Computed values

| Crystal | Space group | System | Functional | Remark | Result | measured |
|---|---|---|---|---|---|---|
| Sc3IrO | No. 167 | - | OFR2 | - | D(E) averaged from about 0.2 eV below to about 0.2 eV above E_F 1.005 states/eV per atom | - |
| C2HgN2O2 | No. 64 | - | HSE06+D3 | - | a-axis lattice constant 5.570 Å; b lattice parameter 10.56 Å; length of lattice vector c 7.647 Å; ρ 4.204 g/cc; avg. NN distance r_NN 1.301 Å; min. Hg–1NN distance 2.021 Å | a = 5.47, b = 10.376, c = 7.7 Å (295 K, X-ray diffraction, on the paper's own axes), density = 4.42 g/cm³ (fulminate) |
| Pb4CdS5 | No. 166 | - | HSE06 | - | cell volume per atom 25.2 A^3/atom | - |
| LaSc3As4Se4 | No. 6 | under biaxial strain of +1.5% in the (010) plane | PET-MAD-S 1.6 (machine-learned potential) | - | cell volume per atom 22.0 A^3/atom | - |
| ilmenite-type magnesium metasilicate | - | under biaxial strain of -3% in the (11-20) plane | r2SCAN | - | strong-absorption onset (α = 10 μm⁻¹) 8.423 eV; reflectivity R(λ = 589 nm) 6.825 %; RI at 589 nm 1.707; 589 nm extinction coefficient 0.000; RI at 193 nm 1.853; 193 nm extinction coefficient 0.000 | unstrained MgSiO3 (clinoenstatite): refractive index = 1.66 (at 589 nm, single listed index) |
| Nb4CoP | No. 124 | - | LAK | doubtful: it includes the strain energy of another functional's geometry | heat of formation -0.36 eV atom⁻¹ | - |
| Ru2Pt2Ni5 | No. 12 | - | PBEsol | - | heat of formation 0.06 eV atom⁻¹ | - |
| K4NaLiB2P4 | No. 8 | pressurized to 3 GPa | r2SCAN | - | hole effective mass m_h* harmonically averaged over directions 1.074 m_0; median energy of optical transitions 4.711 eV | - |
| In4SeS2 | No. 166 | - | r2SCAN+rVV10 | doubtful | D(E) averaged from about 0.2 eV below to about 0.2 eV above E_F 0.369 states/eV per atom | - |
| CoNiCu3 | Cm | - | EAM (force field) | - | transverse elastic wave velocity in the polycrystal 2.595 km/s; elastic Debye temperature θ_D 382.6 K | - |
| anatase titanium(IV) oxide | - | strained +0.75% in shear between [001] and [110] | PBEsol | - | calculated direct gap E_g,dir 2.415 eV | unstrained TiO2 (anatase, I41/amd): smallest direct gap = 3.5 eV |
| MgHg3S2Se2 | No. 42 | same cell size and shape as MgCd3S2Se2 | HSE06 | - | calculated electronic band gap 1.04 eV | - |
| SrMgPt2Si2 | P-3m1 | - | TPSS | - | calculated electronic band gap 0.00 eV | - |
| RbKMoCl4Br2 | No. 5 | - | HSE06 | - | max. atomic spin moment m_s 1.528 μB | - |
| PdRu6Sn4 | No. 156 | pressurized to 6 GPa | AM05+SOC | - | magnetic moment per atom 0.00 μ_B/atom | - |
| Rb3SF | No. 221 | - | MS2 | - | heat of formation -1.67 eV atom⁻¹ | - |
| gamma′-TaCo3 | - | strained +1.5% in shear between [001] and [110] | MS0 | - | calculated electronic band gap 0.00 eV | - |
| Ge2SeTe | - | 2D slab | HSE12s | - | electron effective mass m* 0.10 m_0 | - |
| In2Pb | No. 225 | - | r2SCAN+D3(BJ) | - | mean Fermi speed 7.624 10⁵ m/s | - |
| RbRuF6 (rubidium hexafluororuthenate(V)) | No. 166 | - | PET-OMat-S (machine-learned potential) | - | isotropic shear modulus μ (Hill approximation) 4.83 GPa; Hill-averaged Young's modulus 13.03 GPa; C11 24.86 GPa; C12 13.22 GPa; C13 6.65 GPa; C33 26.57 GPa | - |
| CoNi2Zn | No. 123 | - | PET-OMat-S (machine-learned potential) | - | heat of formation -0.02 eV atom⁻¹ | - |
| CoPtPdSi3 | No. 99 | - | LAK | doubtful: it includes the strain energy of another functional's geometry | heat of formation 0.00 eV atom⁻¹ | - |
| CrRu8 | No. 139 | - | GFN1-xTB (tight binding) | - | lowest zone-center optical phonon frequency (negative if imaginary) 117.0 cm-1 | - |
| SnGeSi6 | No. 82 | - | TASK | - | electron effective mass m* 0.27 m_0 | - |